Computed values

Calculations on the (100) face of Ag2Cu3 (P4/mmm, #123) (9.7 Å thick) with PET-OMAD-S (machine-learned potential) yield a γ_surf of 1.49 J/m².
Calculations on the (001) surface of rock-salt ScAs (Fm-3m) (16.2 Å film) with HSE06 hybrid DFT yield a work function of 4.38 eV.
With r2SCAN meta-GGA, we obtain for Te substituting for P in ordered InP0.5Sb0.5 (P3m1, #156) (1 of 9 replaced) a lattice parameter a of 4.453 Å, a lattice constant c of 7.251 Å, a ⟨d_NN⟩ (dopant site, 4-fold coordination) of 2.953 Å and a change in average atomic volume of 2.702 %.
With r²SCAN+D3(BJ)-ATM, we obtain for HfGeO4 (P-421m, #113) a calculated maximum gap around the Fermi energy of 3.308 eV and a calculated energy gap between occupied and unoccupied states of 3.308 eV.
Measurements on undoped BiSCl (Pnma) find a band gap of 1.9 eV (powder). With DD-r²SCANH, we obtain for Mg substituting for Bi in demicheleite-(Cl) (BiSCl) (doped with 25% magnesium) a calculated maximum gap around the Fermi energy of 1.365 eV, a calculated energy gap between occupied and unoccupied states of 0.993 eV, a net spin magnetization integrated over the cell of 1 Bohr magnetons and a largest atomic spin magnetic moment of 0.443 Bohr magnetons.
Calculations on NaRhSe2 (R-3m, #166) with GGA-PBEsol yield an elastic stiffness constant C13 of 37.07 GPa, an elastic stiffness constant C33 of 62.53 GPa, an elastic stiffness constant C44 of 22.74 GPa, a Poisson's ratio (Hill) of 0.292, a polycrystalline longitudinal sound velocity of 4.040 km/s and a polycrystalline shear wave velocity of 2.189 km/s.
With HSE06 hybrid DFT, we obtain for the (11-20) face of HfTi2SiC4 (P3m1, #156) (5.0 Å thick) a calculated energy gap of 1.20 eV.
With r2SCAN meta-GGA, we obtain for the (010) face of SrZnO2 (Pnma, #62) (6.6 Å thick) a valence band maximum below the vacuum level of 5.03 eV.
Calculations on a neutral Si vacancy (site 3 of 3) in ordered TiPtGe0.25Si0.75 (R3m, #160) (calculated in a cell of 36 atoms) with r²SCANh (remark: doubtful: the moment doesn't fit the electron count, so bands are partly filled on this k-mesh) yield a calculated maximum gap around the Fermi energy of 0.287 eV, a calculated energy gap between occupied and unoccupied states of 0.000 eV, a net spin magnetization integrated over the cell of 1 Bohr magnetons and a largest atomic spin magnetic moment of 0.254 Bohr magnetons.
With r2SCAN meta-GGA, we obtain for PdNiCu (I4mm) a density of electronic states g(E) within roughly 0.4 eV on either side of the Fermi level of 0.975 states/eV per atom, a degree of spin polarisation around E_F of -62.96 % and a largest atomic spin magnetic moment of 0.712 Bohr magnetons.
With HSEsol, we obtain for the (10-11) face of ilmenite-type ZnGeO3 (4.1 Å thick) an electron affinity (EA) of 3.60 eV.
With GGA-PBEsol, we obtain for Al substituting for Si (next to 3 Hf, 1 Si and 5 Ti) in Hf2Ti3Si4 (P21/c, #14) (doped with 12.5% aluminum) a density of electronic states g(E) within roughly 0.4 eV on either side of the Fermi level of 0.653 states/eV per atom.
Calculations on Pt substituting for Ir in CaIrO3 (P6322, #182) (1 of 6 replaced) with GGA-PBEsol yield a substitution energy of 0.73 eV.
With SOGGA11, we obtain for ordered Pb2BiI0.75Br0.25 (R-3m, #166) (remark: doubtful: it includes the strain energy of another functional's geometry) a mixing energy relative to Pb2BiI and Pb2BiBr in the R-3m structure of -0.698 meV/atom.
Calculations on the (110) face of Mg2ZnS2Se (Cmc21, #36) (6.0 Å thick) with r²SCAN+D3(BJ)-ATM+SOC yield a calculated energy gap of 3.52 eV.
With r²SCAN+D3(BJ), we obtain for Mn substituting for Ge in GeS2 (P42/nmc, #137) (1 of 8 replaced) a lattice parameter a of 3.465 Å, a lattice constant c of 10.99 Å, a ⟨d_NN⟩ (dopant site, 4-fold coordination) of 2.242 Å and a change in average atomic volume of -0.359 %.
With DFT-LDA, we obtain for the (110) surface of Ca5ZnIn4 (P4/mmm) (8.0 Å film) (remark: doubtful: the cells may differ in a second way, such as a distortion that only some of them made, so their differences needn't come from the stated change) a density of electronic states g(E) within roughly 0.2 eV on either side of the Fermi level of 0.735 states/eV per atom.
Calculations on CsHg2TlTe4 (I222, #23) with r2SCAN meta-GGA yield a median ħω of optical transitions of 3.573 eV.
With r2SCAN meta-GGA, we obtain for a neutral W vacancy (site 2 of 2) in TiW2NbO8 (Pmmm) (36-atom cell) a mean radial shift ⟨Δr⟩ of the defect's first neighbours (negative if inward) of 0.133 Å and a displacement d_max of the most displaced host atom of 0.281 Å.
Calculations on a neutral Li interstitial in BSF (Amm2, #38) (calculated in a cell of 24 atoms) with rVV10 yield a displacement d_max of the most displaced host atom of 0.448 Å.
With SCAN+rVV10, we obtain for the (110) face of Rh2AgSi (P4/mmm, #123) (8.1 Å thick) a work function of 4.94 eV.
With GGA-PBEsol, we obtain for As substituting for Te in chalcopyrite AgAlTe2 (1 of 16 replaced) (remark: doubtful: the moment doesn't fit the electron count, so bands are partly filled on this k-mesh) a net spin magnetization integrated over the cell of 0.707 Bohr magnetons and a largest atomic spin magnetic moment of 0.107 Bohr magnetons.
Calculations on F substituting for O in AgZn2AlO4 (I-42m, #121) (1 of 20 replaced) with r2SCAN meta-GGA yield a lattice parameter a of 4.840 Å, a lattice constant c of 8.407 Å, a ⟨d_NN⟩ (dopant site, 3-fold coordination) of 2.165 Å and a change in average atomic volume of 1.603 %.
Calculations on the (100) face of Rh2AgSn2 (P4/mbm, #127) (11.3 Å thick) with HSE06 hybrid DFT yield a density of electronic states g(E) within roughly 0.2 eV on either side of the Fermi level of 0.382 states/eV per atom.